Calculated properties

At the HSE06 level, Co substituting for Ag in Ag3NO3Se in R3c (1 in 12) (remark: doubtful: the moment doesn't fit the electron count, so bands are partly filled on this k-mesh) shows a calculated maximum bandgap in the neighbourhood of the Fermi energy of 1.306 eV, a calculated electronic gap between occupied and empty levels of 0.000 eV, a total spin magnetic moment of the cell of 2.5 μ_B and a maximum local spin moment of 2.613 μ_B.

At the HSE06 level, a Sb atom occupying a Mg lattice site (site 2 of 3) in ordered Mg₀.₆₂₅Zn₀.₃₇₅O in P2/m (1 in 10) (remark: doubtful: a missing or small moment may come from starting with too little spin, or none) shows a calculated maximum bandgap in the neighbourhood of the Fermi energy of 2.006 eV and a calculated electronic gap between occupied and empty levels of 0.000 eV.

According to HSE06, NbSb13Te21 in R3 (remark: doubtful) has a calculated maximum bandgap in the neighbourhood of the Fermi energy of 0.427 eV and a calculated electronic gap between occupied and empty levels of 0.427 eV.

In experiments on undoped Bi12SnO20 (I23), the band gap is 2.86 eV (powder, 295 K, diffuse reflectance). At the PBEsol level, a S atom occupying an O lattice site (3-fold site) in Bi₁₂SnO₂₀ in I23 (1 in 20) shows a calculated maximum bandgap in the neighbourhood of the Fermi energy of 1.974 eV and a calculated electronic gap between occupied and empty levels of 1.974 eV.

As measured, undoped InTe (I4/mcm) has a band gap of 0.22 eV (polycrystal, optical absorption). At the HSE06+D3(BJ) level, a neutral In vacancy (site 1 of 3) in InTe in C2/m (36-atom cell) shows a calculated maximum bandgap in the neighbourhood of the Fermi energy of 0.831 eV and a maximum local spin moment of 0.277 μ_B.

Measurements on undoped LiNbO3 (R3c) find a band gap of 3.95 eV (optical absorption). According to HSE06, a K atom occupying a Li lattice site in ferroelectric LiNbO₃ (1 in 8) has a calculated maximum bandgap in the neighbourhood of the Fermi energy of 4.707 eV and a calculated electronic gap between occupied and empty levels of 4.707 eV.

According to HSE06, MnRh₂S₄ in I4₁/amd has a calculated maximum bandgap in the neighbourhood of the Fermi energy of 1.933 eV, a calculated electronic gap between occupied and empty levels of 1.933 eV and a maximum local spin moment of 4.420 μ_B.

According to HSE06, Hf substituting for Nb (4-fold site) in NaNb3O8 in Pmmn (1 in 12) has a calculated maximum bandgap in the neighbourhood of the Fermi energy of 2.251 eV, a calculated electronic gap between occupied and empty levels of 1.739 eV, a total spin magnetic moment of the cell of 1 μ_B and a maximum local spin moment of 0.455 μ_B.

At the HSE06 level, a Sb atom occupying a Te lattice site (site 6 of 7) in W₂Mo₂STe₇ in P1 (1 in 14) (remark: doubtful) shows a calculated maximum bandgap in the neighbourhood of the Fermi energy of 0.719 eV, a total spin magnetic moment of the cell of 0.500 μ_B and a maximum local spin moment of 0.122 μ_B.

According to HSE06, a neutral S vacancy in HgZn₂SSe₂ in Cm (36-atom cell) has a calculated maximum bandgap in the neighbourhood of the Fermi energy of 1.804 eV and a calculated electronic gap between occupied and empty levels of 1.804 eV.

At the HSE06+D3(BJ) level, a Cl atom occupying a S lattice site (site 1 of 5) in Zr₂Sn₃S₅Se₅ in P1 (1 in 10) shows a calculated maximum bandgap in the neighbourhood of the Fermi energy of 0.450 eV and a calculated electronic gap between occupied and empty levels of 0.000 eV.

In experiments on undoped MgGeO3 (Pbca), the optical gap is 5.68 eV (polycrystal, 295 K, diffuse reflectance). According to PBEsol, a P atom occupying a Ge lattice site in post-perovskite MgGeO₃ in Cmcm (1 in 6) has a calculated maximum bandgap in the neighbourhood of the Fermi energy of 2.393 eV and a calculated electronic gap between occupied and empty levels of 0.000 eV.

Experiment gives S (orthorhombic, Fddd) a band gap of 2.6 eV. At the HSE06+D3(BJ) level, S in P3₂ shows a calculated maximum bandgap in the neighbourhood of the Fermi energy of 3.049 eV and a calculated electronic gap between occupied and empty levels of 3.049 eV.

At the rVV10 level, La2PbCl2 in P-3m1 shows a calculated maximum bandgap in the neighbourhood of the Fermi energy of 0.389 eV and a calculated electronic gap between occupied and empty levels of 0.389 eV.

At the HSE06 level, a neutral Sb vacancy in RbMgSb in P4/nmm (48-atom cell) shows a calculated maximum bandgap in the neighbourhood of the Fermi energy of 1.247 eV, a total spin magnetic moment of the cell of 1 μ_B and a maximum local spin moment of 0.014 μ_B.

According to HISS, an Al atom occupying a Zn lattice site in Gd₂ZnO₄ in C2/m (1 in 4) (remark: doubtful: the cell isn't fully relaxed) has a calculated maximum bandgap in the neighbourhood of the Fermi energy of 2.451 eV, a calculated electronic gap between occupied and empty levels of 1.613 eV, a total spin magnetic moment of the cell of 55 μ_B and a maximum local spin moment of 6.930 μ_B.